DFT results

We ran DFT-r2SCAN on Mn₆PtGa (P4/mmm) and found that its density is 8.49 g/cm³, its cohesive energy is 3.79 eV/atom and its states at Fermi level is 0.60 per eV per atom.
We ran DFT-PBE on ZrReSi (I4/mmm) and found that its density is 9.80 g/cm³, its cohesive energy is 6.79 eV/atom and its states at Fermi level is 0.66 per eV per atom.
When Rb2MnBr4 (P4/mmm) is calculated with r²SCAN+U, the formation energy is -1.61 eV per atom.
When Cs₂CrI₂Cl₂ (Cmce) is calculated with DFT-PBE, the density is 3.76 g/cm³, the energy above competing phases is 37 meV/atom and the cohesive energy is 2.92 eV/atom.
When Na₂VF₄ (Cmmm) is calculated with r²SCAN+U, the density is 2.94 g/cm³ and the energy above competing phases is 30 meV/atom.
When C15 ScFe₂ is calculated with DFT-r2SCAN, the largest atomic moment is 2.46 μB, the magnetisation is 0.89 T, the size of the spin polarisation at Fermi level is 30 % and the lead of parallel spins over the best other order is 151 meV per magnetic atom. Measurements on ScFe2 (P63/mmc) find a saturation moment per atom of 0.7733 μB (powder, 4 K, magnetometry).
When KCaP₃O₉ (P-6c2) is calculated with r²SCAN0, the calculated least direct gap is 8.38 eV, the density is 2.53 g/cm³ and the energy above competing phases is -2 meV/atom.
When TaNbW₂Co₃ (P6/mmm) is calculated with DFT-r2SCAN, the density is 14.04 g/cm³, the energy above competing phases is 93 meV/atom, the cohesive energy is 6.36 eV/atom and the states at Fermi level is 0.62 per eV per atom.